## BiNbTe4 (Imma)
LAK results
remark: doubtful: it includes the strain energy of another functional's geometry
formation energy per atom: -0.20 eV/atom

## wurtzite CdTe (P63mc, hexagonal)
PBE results
lattice parameter a: 4.675 Å
lattice constant c: 7.665 Å
ρ: 5.494 g/cm^3
mean NN distance: 2.865 Å
shortest Cd–X distance (X any atom): 2.865 Å
observed: a = 4.6, c = 7.5 Å (wurtzite), density 5.9 g/cm³ (wurtzite, 300 K)

## GaAlPSb (R3m), -2.25% biaxial strain in the (0001) plane
PBEsol results
strain energy: 10.55 meV per atom
mean biaxial stress (tension positive): -3.189 GPa

## CsVBr3 (P63/mmc, hexagonal), spins alternating (0001) planes
PBE results
calculated direct band gap: 1.679 eV

## ordered Mg0.75Zn0.25O (R3m, rhombohedral), +1% biaxial strain in the (0001) plane
MACE-MPA-0 (machine-learned potential) results
strain energy: 2.128 meV per atom
mean biaxial stress (tension positive): 3.397 GPa

## GeSiO4 (P21), -3.6% biaxial strain in the (100) plane, other dimensions held
TPSS results
calculated Eg: 4.08 eV

## La2PtZnGe2 (P-6m2, hexagonal)
PBE results
average volume per atom: 23.7 Å3/atom

## Li4MoO4 (I4/m)
MACE-MPA-0 (machine-learned potential) results
remark: without LO-TO splitting
ω_max(Γ): 588 1/cm

## SnC5Si2 (P3m1, trigonal)
r²SCAN+SOC results
formation energy per atom: 0.82 eV/atom

## Cu2V2O7 (C2/m, monoclinic), +2.25% shear strain between [100] and [010]
PBE+U results
highest spin moment of any atom: 0.660 μ_B
observed: unstrained Cu2V2O7 (Fdd2): ordered moment 0.93 μB (for Cu, neutron diffraction)

## ZrSn3S8 (R-3m)
PBEsol results
direction-averaged hole mass mh (harmonic mean): 0.959 mₑ

## B2NP (P-6m2), at 3 GPa
rev-vdW-DF2 results
direction-averaged hole mass mh (harmonic mean): 0.104 mₑ

## GaAlAs2 (P3m1), -2.4% biaxial strain in the (0001) plane
GW (G0W0@PBE) results
calculated Eg: 1.53 eV

## Rb5CuSe3 (P-62m, hexagonal), +3% biaxial strain in the (11-20) plane
PBEsol results
calculated direct band gap: 0.321 eV

## ordered Sn0.5Si0.5O2 (P2, monoclinic), -3% uniaxial strain along [010]
rigid-ion Morse (force field) results
strain energy: 1.128 meV per atom
uniaxial normal stress (compression negative): -0.712 GPa

## wurtzite BP (P63mc)
WC results
second-order elastic constant C33: 464.6 GPa
second-order elastic constant C44: 134.0 GPa

## PX-phase PbTiO3
PBE results
calculated direct band gap: 2.376 eV

## ordered Sn0.5Ge0.5 (P63/mmc, hexagonal)
PBE results
ρ: 6.359 g/cm^3
mean NN distance: 2.924 Å
lattice parameter a: 4.093 Å
lattice constant c: 6.886 Å
shortest Sn–X distance (X any atom): 2.924 Å

## NbZrO4 (P-4m2, tetragonal)
SevenNet-0 (machine-learned potential) results
formation energy per atom: -2.81 eV/atom

## Mg3ZnS2Se2 (I4/mmm, tetragonal)
PBE results
calculated direct band gap: 1.202 eV

## VNi2AlO6 (R3, rhombohedral)
BLYP results
highest spin moment of any atom: 1.490 μ_B

## Hf2ZrSe6 (P-3m1, trigonal), +1.6% biaxial strain in the (0001) plane
rev-vdW-DF2 results
average volume per atom: 26.0 Å3/atom

## NbPF (P-6m2, hexagonal)
optB88-vdW results
calculated Eg: 0.00 eV

## PdSi2 (I4/mcm)
SevenNet-0 (machine-learned potential) results
formation energy per atom: -0.18 eV/atom